Within optB88-vdW, HfNbSi2C4 [P3m1] is found to have a volume of 13 Å³/atom.

Within GGA-PBEsol, niobium tetratelluride [P4/mcc] is found to have a volume of 29 Å³/atom. In experiments on it, the volume is 28.88 Å³/atom (diffraction).

Within rVV10, GaTeH [P1] is found to have a volume of 26 Å³/atom.

tricobalt nitride [P6322] was studied in HISS (remark: doubtful: the cell isn't fully relaxed), where its volume equals 11 Å³/atom.

Within CHGNet 0.3.0 (machine-learned potential), Rb2VCl3F [Immm] (+0.8% strain applied along the [001] axis) (remark: not the ground state) is found to have a volume of 27 Å³/atom.

Ru2Pt [Immm] was studied in MACE-MPA-0 (machine-learned potential), where its volume equals 14 Å³/atom.

Within PET-OMAD-S (machine-learned potential), Ca2GaAl [Cmcm] is found to have a volume of 24 Å³/atom.

Within r²SCAN, ScAl2Ga2N5 [R3m] is found to have a volume of 12 Å³/atom.

MgRh2In [Fm-3m] was studied in r2SCAN+SOC, where its volume equals 16 Å³/atom.

HfGaAl [P-6m2] was studied in MS1, where its volume equals 17 Å³/atom.

Within OFR2, Ga2AlBSb4 [P3m1] is found to have a volume of 26 Å³/atom.

Within rev-vdW-DF2, CaTiPt2Sn [I-4m2] is found to have a volume of 21 Å³/atom.

Within GGA-PBEsol, MnGa [Cmcm] is found to have a volume of 13 Å³/atom.

Within PET-OMAD-S (machine-learned potential), ZnPbSn2P3Sb [P1] (+1% isotropic strain within the (100) plane) is found to have a volume of 27 Å³/atom.

Ta4AuC2As [P-6m2] was studied in PET-OMat-S (machine-learned potential), where its volume equals 15 Å³/atom.

Within r²SCAN, SrPtO3 [Imma] (-1% isotropic strain within the (100) plane) is found to have a volume of 12 Å³/atom.